| Compound | Space group | observed | Theory | Remark | Result |
|---|---|---|---|---|---|
| orthorhombic Ba6NiSnGe | #71 | - | PBE | - | energy of formation -0.31 eV per atom |
| double perovskite LiBa2ReO6 | - | - | PBE | - | density 6.82 g/cm³; energy above competing phases -72 meV/atom; cohesive energy 5.57 eV/atom |
| popovite (Cu5O2(AsO4)2) | - | - | r²SCAN | - | net moment 0.00 μB per atom |
| monoclinic Pb2IF3 | #5 | - | r²SCAN | - | net moment 0.00 μB per atom |
| cubic Ca2RuH6 | #225 | - | r²SCAN | - | energy to give off H2 2.14 eV per molecule; mass that the first step gives off as H2 3.23 % |
| hexagonal BaAgSb | #187 | BaAgSb (P63/mmc): volume 30.99 Å³/atom (diffraction) | r²SCAN | - | volume 31.9 Å³ per atom |
| cubic Ta4ReRu3 | #229 | - | PBE | - | energy of formation -0.32 eV per atom |
| hexagonal LaFeNi4 | #180 | - | r²SCAN | - | net moment 0.70 μB per atom |
| NaVF3 | Fddd | - | r²SCAN+rVV10 | - | density 3.17 g/cm³; cohesive energy 4.74 eV/atom |
| monoclinic Sm2CrO6 | #15 | - | PBE | 4f moments left out | net moment 0.00 μB per atom |
| orthorhombic CsI2Br | #62 | - | r²SCAN+rVV10 | - | shear modulus 6 GPa; Young's modulus 16 GPa |
| monoclinic Rb3KSe2 | #11 | - | r²SCAN+rVV10 | - | net moment 0.00 μB per atom |
| elpasolite Cs2NaLuCl6 | #225 | - | r²SCAN+rVV10 | - | volume 29.4 Å³ per atom |
| orthorhombic Na2BaCdP2 | #26 | - | r²SCAN+rVV10 | - | net moment 0.00 μB per atom |
| triclinic Cu2SnS3 | #1 | - | r²SCAN+rVV10 | - | net moment 0.00 μB per atom |
| tetragonal SrGd2Fe2O7 | #136 | - | HSE06 | - | largest atomic moment 6.85 μB; magnetisation 0.00 T; lead of parallel spins over the best other order -124 meV per magnetic atom |